DFT results

- MgBe3(CO3)4 (C2), (10-2) surface: band alignment in G0W0 (on r2SCAN's bands) (remark: a learned potential puts a cut that couldn't be used 0.06 J/m² lower) ionisation energy by G0W0 at the most stable face 11.33 eV, electron affinity by G0W0 at the most stable face 1.44 eV
- rhombohedral Mg45ScNd12 (R3m): DFT (r2SCAN) bulk modulus 41 GPa
- orthorhombic Hf2GeTe2 (Pnma), (010) face: r2SCAN+D4 surface energy 0.41 J/m2
- tetragonal Ba2Sr3O9 (I4/mmm): DFT (r2SCAN) formation energy -2.17 eV/atom
- trigonal barium bromide (P-3m1): r2SCAN+rVV10 density 4.01 g/cm³, energy above competing phases 151 meV/atom, cohesive energy 4.14 eV/atom; vs experiment: BaBr2 (Pnma): density 4781 kg/m³ (297 K), cohesive energy 275.8 kcal/mol
- trigonal Al2Os3Mo (P-3m1): DFT (r2SCAN) mean energy of a set of vacancies 1.55 eV
- ScNi (Pm-3m): DFT (r2SCAN) volume 15.6 Å³/atom; vs experiment: volume 15.94 Å³/atom (diffraction)
- hexagonal Mo3Ge2N2 (P-6m2): DFT (r2SCAN) density 8.64 g/cm³, energy above competing phases 229 meV/atom, cohesive energy 5.04 eV/atom, states at Fermi level 0.48 per eV per atom
- monoclinic Al5Ti18Ge7N9 (Cm): DFT (r2SCAN) net magnetic moment 0.00 μB/atom
- CaEu2As4 (Fdd2): r2SCAN+rVV10 volume 25.2 Å³/atom
- cubic Al2Y6N (Fm-3m): DFT (r2SCAN) bulk modulus 64 GPa
- tetragonal ordered Mg0.2Cd0.8S (I-4): r2SCAN+rVV10 density 4.31 g/cm³, energy above competing phases 13 meV/atom, cohesive energy 3.20 eV/atom
- cubic CuW7C8 (Fm-3m), spin polarisation off: DFT (r2SCAN) formation energy 0.36 eV/atom
- MgPt2Al2 (P-3m1), (02-21) surface: DFT (r2SCAN) work function 3.95 eV
- monoclinic Cu49Ni2Ge6 (Cm): DFT-PBEsol formation energy 0.00 eV/atom
- tetragonal Sr2RaGe2Si2Se (I4cm): r2SCAN+rVV10 shear modulus 25 GPa, Young's modulus 63 GPa
- Sc6Ni2Pd5Al16 (I4/mmm): DFT (r2SCAN) (remark: the magnetic order is undecided) net magnetic moment 0.10 μB/atom
- tetragonal InCaTe2 (P4/mmm), (110) face: r2SCAN+rVV10 surface energy 0.42 J/m2
- triclinic IrK3O5 (P1), spin polarisation off: DFT (r2SCAN) volume 17.5 Å³/atom
- monoclinic CdP6ON10 (C2/m): r2SCAN+rVV10 computed least direct gap 4.55 eV
- tetragonal Ga2ZnSiAs4 (I-42m): DD-RSH-CAM with spin-orbit coupling computed excess of the least direct gap over the band gap by DD-RSH-CAM 0.05 eV
- tetragonal ZnNaAs (P4/nmm): r2SCAN+rVV10 shear modulus 27 GPa, Young's modulus 67 GPa
- monoclinic Al15In16MoSb31Te (Cm): r2SCAN+rVV10 formation energy -0.17 eV/atom
- tetragonal Zr2GeAsSeS (P-4m2): DFT (LDA) shear modulus 62 GPa, Young's modulus 159 GPa
- monoclinic sodium lanthanum sulfide (C2/m): DFT (r2SCAN) bulk modulus 45 GPa
- Ag6BiO8(CO3) (R3m): r2SCAN+rVV10 (remark: the magnetic order is undecided) largest atomic moment 0.08 μB, magnetisation 0.03 T, size of the spin polarisation at Fermi level 17 %
- orthorhombic SnHfCa3O7 (Pmc21): hybrid DFT (HSE06) computed least direct gap 4.50 eV, computed band gap with spin-orbit coupling 4.42 eV
- rhombohedral Sc2SbSe2 (R-3m): r2SCAN+rVV10 density 4.75 g/cm³, energy above competing phases 193 meV/atom, cohesive energy 4.75 eV/atom, states at Fermi level 0.26 per eV per atom
- rhombohedral AcKTe2 (R-3m): r2SCANh net magnetic moment 0.00 μB/atom
- tetragonal Al4ZnCo5 (P4/mmm): DFT (r2SCAN) shear modulus 117 GPa, Young's modulus 278 GPa
- orthorhombic V2AuAgO6 (Cmcm): r2SCAN+U density 5.12 g/cm³, energy above competing phases 37 meV/atom
- CsTaMoSe2S2 (Pmm2): r2SCAN+rVV10 formation energy -1.19 eV/atom